DFT results

Li2CoSnS4 [Pc] | r²SCAN0 | theoretical widest gap in the density of states around EF: 4.105 eV | theoretical HOMO-LUMO gap: 4.105 eV | maximum local spin moment: 2.651 Bohr magnetons [lab value: band gap 2.42 eV (monoclinic)]
Y3Sc2InN6 [C2/m] | TASK | theoretical widest gap in the density of states around EF: 1.609 eV | theoretical HOMO-LUMO gap: 1.609 eV
BaPdTe (barium palladium telluride) [P-6m2], neutral vacancy on the tellurium sublattice (site 2 of 2), 36-atom cell | hybrid DFT (HSE06) | theoretical widest gap in the density of states around EF: 0.282 eV | theoretical HOMO-LUMO gap: 0.282 eV
Rb-Mg-Bi compound RbMgBi [P4/nmm] | PBEsol+D3 | theoretical widest gap in the density of states around EF: 0.350 eV | theoretical HOMO-LUMO gap: 0.350 eV
MgPt3O6 (magnesium platinum oxide) [Cmmm], lithium at the magnesium position, 1 in 4 | r²SCAN+rVV10 | theoretical widest gap in the density of states around EF: 0.941 eV | theoretical HOMO-LUMO gap: 0.000 eV
In2Ga4P5Sb [Cm], neutral vacancy on the gallium sublattice (site 2 of 4), 36-atom cell | hybrid DFT (HSE06) (remark: doubtful: a missing or small moment may come from starting with too little spin, or none) | theoretical widest gap in the density of states around EF: 1.309 eV
BNbO4 [F-43m], N substituting for O, 1 in 16 | DFT-PBEsol | theoretical widest gap in the density of states around EF: 3.480 eV | theoretical HOMO-LUMO gap: 0.000 eV
In5GaP6 (indium gallium phosphide) [C222] | DD-r²SCANH | theoretical widest gap in the density of states around EF: 1.675 eV | theoretical HOMO-LUMO gap: 1.675 eV
Mg2GeO4 [Fddd], neutral vacancy on the oxygen sublattice, 28-atom cell | DFT-PBEsol | theoretical widest gap in the density of states around EF: 2.688 eV | theoretical HOMO-LUMO gap: 2.688 eV [lab value: Mg2GeO4 (spinel, Fd-3m): optical gap 5.1 eV (film, spectroscopic ellipsometry)]
Pb2AlTaO6 (lead aluminum tantalum oxide) [R-3] | hybrid DFT (HSE06) | theoretical widest gap in the density of states around EF: 3.782 eV | theoretical HOMO-LUMO gap: 3.782 eV
TlIn4I5 (thallium indium iodide) [C2/m] | DFT (LDA) | theoretical widest gap in the density of states around EF: 0.950 eV | theoretical HOMO-LUMO gap: 0.950 eV
Hg3HfS2Cl6 [P21/c], tellurium at the chlorine position (site 2 of 3), 1 in 24 | DFT-PBEsol | theoretical widest gap in the density of states around EF: 1.406 eV | theoretical HOMO-LUMO gap: 0.450 eV
Zr3Ni4Bi2Sb2 (zirconium nickel bismuth antimonide) [Fmm2], lutetium at the zirconium position (site 2 of 2), 1 in 9 | DFT-PBEsol | theoretical widest gap in the density of states around EF: 0.341 eV | theoretical HOMO-LUMO gap: 0.000 eV
KTlPb2Br6 (potassium thallium lead bromide) [R3] | DFT (r2SCAN) | theoretical widest gap in the density of states around EF: 2.910 eV | theoretical HOMO-LUMO gap: 2.910 eV
Ba3SrTa2O9 (barium strontium tantalum oxide) [P63/m], chlorine at the oxygen position (5-fold site), 1 in 18 | DFT (r2SCAN) | theoretical widest gap in the density of states around EF: 3.420 eV | theoretical HOMO-LUMO gap: 0.692 eV
tetragonal KNbO3 | DD-RSH-CAM | theoretical widest gap in the density of states around EF: 3.851 eV | theoretical HOMO-LUMO gap: 3.851 eV
ordered In0.5Ga0.5N [Pm], scandium at the indium position (site 2 of 3), 1 in 6 | hybrid DFT (HSE06) | theoretical widest gap in the density of states around EF: 1.664 eV | theoretical HOMO-LUMO gap: 1.664 eV [lab value: In0.5Ga0.5N (alloy, wurtzite, P63mc): band gap 1.75 eV (film, 295 K, optical absorption)]
Na2MnP2O7 [P-1], cadmium at the sodium position (5-fold site), 1 in 8 | HSE03 (remark: doubtful: the moment doesn't fit the electron count, so bands are partly filled on this k-mesh) | theoretical widest gap in the density of states around EF: 2.647 eV | theoretical HOMO-LUMO gap: 0.000 eV | total magnetization of the cell: 20 Bohr magnetons | maximum local spin moment: 4.468 Bohr magnetons
Ga4Al2AsSb5 [P1] | CAM-B3LYP+SOC | theoretical widest gap in the density of states around EF: 2.530 eV | theoretical HOMO-LUMO gap: 2.530 eV
KNaNb2O6 (potassium sodium niobium oxide) [Pm], strontium at the potassium position, 1 in 4 | DFT-PBEsol | theoretical widest gap in the density of states around EF: 1.732 eV | theoretical HOMO-LUMO gap: 0.000 eV
BeZnSi2As4 [I-4], indium at the zinc position, 1 in 4 | hybrid DFT (HSE06) | theoretical widest gap in the density of states around EF: 1.738 eV | theoretical HOMO-LUMO gap: 0.000 eV
chalcopyrite CdGeP2, selenium at the phosphorus position, 1 in 16 | DFT (LDA) | theoretical widest gap in the density of states around EF: 0.453 eV | theoretical HOMO-LUMO gap: 0.000 eV [lab value: CdGeP2 (chalcopyrite, I-42d): band gap 1.72 eV (300 K, direct, undoped)]
Ca3MgO4 (calcium magnesium oxide) [P4/mmm], neutral vacancy on the oxygen sublattice (next to 2 Ca and 4 Mg), 32-atom cell | DFT (LDA) | theoretical widest gap in the density of states around EF: 2.032 eV | theoretical HOMO-LUMO gap: 0.580 eV
ScNiAlO4 (scandium nickel aluminum oxide) [Imma], neutral vacancy on the oxygen sublattice (2-fold site), 28-atom cell | hybrid DFT (HSE06) (remark: not the ground state) | theoretical widest gap in the density of states around EF: 1.573 eV | theoretical HOMO-LUMO gap: 1.573 eV | total magnetization of the cell: 8 Bohr magnetons | maximum local spin moment: 1.731 Bohr magnetons